Simulation summary

## HfMo23Ge8 [I-4m2]
DFT-r2SCAN results
lattice constant a: 9.896 Å
cell parameter along the c axis: 9.906 Å

## cubic LaAlO3 [Pm-3m]
DFT-HSE06 results
remark: doubtful
directionally averaged hole effective mass (harmonic mean): 0.837 mₑ

## Ga2CdO4 [Ama2, orthorhombic]
DD-RSH-CAM results
calculated widest DOS gap near the Fermi level EF: 4.295 eV
calculated E_LUMO − E_HOMO: 4.295 eV
experiment: Ga2CdO4 (Fd-3m): band gap 3.5 eV (powder, diffuse reflectance)

## Al4Ag3 [R3m, rhombohedral]
SCAN results
remark: doubtful
electronic density of states near the Fermi level (within about 0.4 eV): 0.276 states/eV per atom

## FeSi-type RuSi, Au_Si, sublattice concentration 1/16
DFT-HSE06 results
remark: doubtful: it includes the strain energy of another functional's geometry
substitution energy: 4.66 eV

## Ca2PtAuN [P4/mmm], neutral N vacancy, 30-atom cell
r2SCAN+SOC results
electronic density of states near the Fermi level (within about 0.4 eV): 0.397 states/eV per atom

## Rh2ScSi [I4/mmm, tetragonal], Sc_Rh⁰, relative to the pure elements, supercell of 32 atoms
DFT-r2SCAN results
defect formation energy: 1.78 eV

## Ag5Te2S [C2/c, monoclinic]
WC results
electronic density of states near the Fermi level (within about 0.4 eV): 0.393 states/eV per atom

## (1 0 0) Ga4Ca surface [I4/mmm, tetragonal], d_slab = 13.0 Å
DFT-r2SCAN results
E_surf: 0.72 J/m2

## BiMnO4 [I41/amd, tetragonal]
PBEsol+SOC results
maximum site-projected spin moment: 1.632 μB
maximum absolute m_orb over all atomic sites: 0.054 μB

## (1 1 0) ordered Ga0.5Al0.5Bi surface [I-42d, tetragonal], d_slab = 4.5 Å
DFT-r2SCAN results
E_vac − E_CBM: 3.64 eV

## ordered GeSe0.5Te0.5 [Pmc21, orthorhombic], two-dimensional structure, 2 monolayers
DFT-HSE06 results
remark: doubtful: the cells may differ in a second way, such as a distortion that only some of them made, so their differences needn't come from the stated change
IP: 4.43 eV

## Hg3ZnS4, (010) film, about 8 Å thick (on the ordered crystal's own axes), with Se for the outermost S
DFT-PBEsol results
average nearest-neighbor distance: 2.409 Å
thickness excluding van der Waals radii: 7.060 Å
nearest-neighbor distance between a substituted site and the rest of the film: 2.379 Å

## Ni2HoB2C [I4/mmm, tetragonal]
PBEsol+SOC results
magnetic moment per atom: 0.58 μB/atom
experiment: saturation moment per atom 1.667 μB (single crystal, in a saturating field, 2 K, SQUID magnetisation)

## GaAl3P2As2 [R3m], neutral P vacancy (next to 3 Al and 1 Ga), 32-atom cell
AM05 results
calculated widest DOS gap near the Fermi level EF: 0.419 eV
calculated E_LUMO − E_HOMO: 0.000 eV

## (0 0 1) Au2Ni4Si7 surface [C2/m, monoclinic], d_slab = 14.9 Å
DFT-r2SCAN results
average nearest-neighbor distance: 2.313 Å
film thickness (nucleus to nucleus): 13.54 Å
minimum interatomic distance: 2.225 Å